Calculated properties

HSE06 run on Cs₂Pt₃Te₂O₁₂ [C2/m, #12] finished: theoretical direct band gap = 2.75 eV
r²SCAN run on BaMn2O3 [Immm] finished: mass per unit volume = 5.85 g/cm³, cohesive energy = 5.08 eV/atom
r²SCAN run on NbNiPt [I4mm, #107] finished: mass per unit volume = 13.07 g/cm³, energy relative to competing phases = 31 meV atom⁻¹, cohesive energy = 6.10 eV/atom, D(E_F) = 0.47 per eV per atom
r2SCAN+rVV10 run on Li₂Mg₃(CN₂)₃(N₃)₂ [C2/m, #12] finished: mass per unit volume = 2.27 g/cm³, energy relative to competing phases = 52 meV atom⁻¹, cohesive energy = 5.02 eV/atom
r2SCAN+D4 run on NO₂I [Pmmn, #59] finished: mass per unit volume = 3.25 g/cm³, energy relative to competing phases = 163 meV atom⁻¹
r²SCAN run on LiSnAs [P6₃mc, #186] finished: mass per unit volume = 4.69 g/cm³, cohesive energy = 2.93 eV/atom, D(E_F) = 0.08 per eV per atom
HSE06 run on Ba₂LaRuO₆ [R3̄, #148] finished: site magnetic moment (max.) = 1.68 μB, spontaneous magnetization = 0.00 T, energy gain of the FM state over the most stable alternative spin configuration = -22 meV per magnetic atom; vs observed: Ba2LaRuO6 (P-1): ordered moment 1.96 μB (powder, for Ru, neutron diffraction)
r²SCAN run on Cr₂Ir₃B₄ [Cmmm, #65] finished: formation enthalpy = -0.3 eV/atom